Simulation summary

Crystal & Symmetry & Case & Functional & Remark & Mean atomic volume [Å³/atom] & measured \\
\hline
LiNbF3 & P63/mmc & - & DFT-PBEsol & - & 17 & - \\
orthorhombic ordered TlGaSe$_{0.5}$Te$_{1.5}$ & Pmm2, No. 25 & at a pressure of 4.5 GPa & DFT-PBEsol & - & 25 & - \\
cubic strontium tin oxide & Pm$\bar{3}$m, No. 221 & at a pressure of 7.5 GPa & DFT-PBE & - & 13 & SrSnO3 (Pnma) at ambient pressure: volume = 13.13 Å³/atom (diffraction) \\
orthorhombic NbTiSi$_{4}$ & F222, No. 22 & at a pressure of 2.5 GPa & MACE-MPA-0 (machine-learned potential) & - & 14 & - \\
tetragonal ordered Ba$_{0.5}$Ca$_{0.5}$MnO$_{3}$ & P4/mmm, No. 123 & biaxial ε$_{∥}$ = +1%, (001) plane & DFT-PBE & not the ground state & 12 & - \\
rhombohedral MnTi$_{2}$SnO$_{6}$ & R3, No. 146 & biaxial ε$_{∥}$ = +1.5%, (0001) plane & SevenNet-0 (machine-learned potential) & - & 12 & - \\
rock-salt potassium iodide & - & at a pressure of 4.5 GPa & r2SCAN+D3(BJ) & - & 35 & KI (Fm-3m) at ambient pressure: volume = 44.09 Å³/atom (diffraction) \\
B2 PdLi & - & biaxial ε$_{∥}$ = -1%, (001) plane & DFT-PBEsol & - & 13 & unstrained PdLi (Pm-3m): volume = 13.19 Å³/atom (diffraction) \\
tetragonal NdPd2As2 & No. 139 & - & DFT-PBE & - & 20 & - \\
cubic hafnium dioxide & Fm$\bar{3}$m, No. 225 & - & DFT-PBE & doubtful & 11 & volume = 11.15 Å³/atom (diffraction) \\
TaC & P3m1 & at 6 GPa & PET-MAD-S 1.6 (machine-learned potential) & - & 14 & TaC (Fm-3m) at ambient pressure: volume = 11.04 Å³/atom (diffraction) \\
HfVS4 & P-3m1 & - & PBE+D3(BJ) & - & 19 & - \\
hexagonal Mg$_{5}$In & P$\bar{6}$2m, No. 189 & - & DFT (LDA) & - & 22 & - \\
rhombohedral PbSiP$_{2}$ & R3m, No. 160 & biaxial ε$_{∥}$ = -0.8%, (0001) plane & PET-MAD-S 1.6+D3(BJ) (machine-learned potential) & - & 26 & - \\
TaW3Ag & Cm & +1% uniaxial strain along [001] & DFT (r2SCAN) & - & 17 & - \\
Cu12Sn3Sb & Pmm2 & - & DFT-PBE & - & 15 & - \\
monoclinic GeSi$_{2}$O$_{6}$ & C2, No. 5 & - & rVV10 & - & 13 & - \\
tetragonal ordered SrZr$_{0.5}$Ti$_{0.5}$O$_{3}$ & P4/mmm, No. 123 & P4/mmm ordering, 67% unlike pairs & rigid-ion Morse (force field) & - & 13 & - \\
trigonal TaWCrN$_{3}$ & P3m1, No. 156 & - & DFT (r2SCAN) & - & 10 & - \\
orthorhombic PbMn$_{2}$SeTe$_{2}$ & Imm2, No. 44 & - & DFT-PBEsol & - & 33 & - \\
tetragonal pentamolybdenum trisilicide & I4/mcm, No. 140 & biaxial ε$_{∥}$ = -0.5%, (001) plane & DFT-PBE & - & 14 & unstrained Mo5Si3 (I4/mcm): volume = 14.17 Å³/atom (diffraction) \\
trigonal ordered Cd$_{0.5}$Zn$_{0.5}$O & P3m1, No. 156 & biaxial ε$_{∥}$ = -1%, (0001) plane & PET-OMat-S (machine-learned potential) & - & 14 & - \\
ZrSi3N4 & R-3m & - & DFT-PBE & - & 10 & - \\
titanium(IV) oxide (anatase) & - & +0.5% strain applied along the [110] axis & GFN1-xTB (tight binding) & - & 10 & unstrained TiO2 (I41/amd): volume = 11.37 Å³/atom (298 K, diffraction) \\
tetragonal CdGeS$_{2}$ & I4/mcm, No. 140 & - & PBE+D3(BJ) & - & 25 & - \\
rhombohedral Hf$_{2}$V$_{3}$N$_{5}$ & R$\bar{3}$m, No. 166 & - & DFT-PBEsol & - & 10 & - \\
tetragonal NbAu & P4/nmm, No. 129 & - & DFT-PBEsol & - & 17 & - \\
MoAl5 & P6322 & - & PET-OMAD-S (machine-learned potential) & - & 15 & volume = 15.43 Å³/atom (diffraction) \\
NaLaHf2O6 & I-42m & -2% biaxial strain in the (110) plane & SevenNet-0 (machine-learned potential) & - & 13 & - \\
body-centered cubic elemental ruthenium & - & at a pressure of 4 GPa & MACE-MPA-0 (machine-learned potential) & - & 14 & Ru (P63/mmc) at ambient pressure: volume = 13.57 Å³/atom (diffraction) \\
orthorhombic YHf$_{2}$Zr & Pmm2, No. 25 & - & WC & - & 24 & - \\
rhombohedral Pd$_{3}$PtAl$_{3}$Ge & R3, No. 146 & biaxial ε$_{∥}$ = +1.6%, (0001) plane & PET-OMAD-S (machine-learned potential) & - & 15 & - \\